Q: What does GGA-PBEsol give for CoMnSi in Pnma?
A: The cell volume per atom is 11 A^3/atom.
In experiments on it, the volume is 12.27 Å³/atom (diffraction).

Task: estimate the HSE result for AlZnCu2Sc4 in R-3m.
Answer: calculated band gap E_g 0.0 eV

Task: estimate the r²SCAN result for Cd4S2SeTe in I-4.
Answer: cell volume per atom 29 A^3/atom

Q: What does r²SCAN give for Sn2Ag3Cu3 in Pmm2 (m/n superlattice, m = 1, n = 1)?
A: The average DOS within approximately ±0.4 eV of the Fermi level is 0.257 states/eV per atom.

Q: What does r²SCAN give for In4RhPt in Pmmn (m/n superlattice, m = 2, n = 2)?
A: The calculated band gap E_g is 0.0 eV.

Q: What does WC give for Cu2AgI4 in P-42m?
A: The average DOS within approximately ±0.4 eV of the Fermi level is 0.783 states/eV per atom.

Q: What does GGA-PBEsol give for RuFeV2 in Pmma (m/n superlattice, m = 4, n = 4)?
A: The average distance d_avg from Fe to the 8 nearest atoms is 2.480 angstrom.

Task: estimate the GGA-PBEsol result for PbCdP2 in I-42d.
Answer: cell volume per atom 27 A^3/atom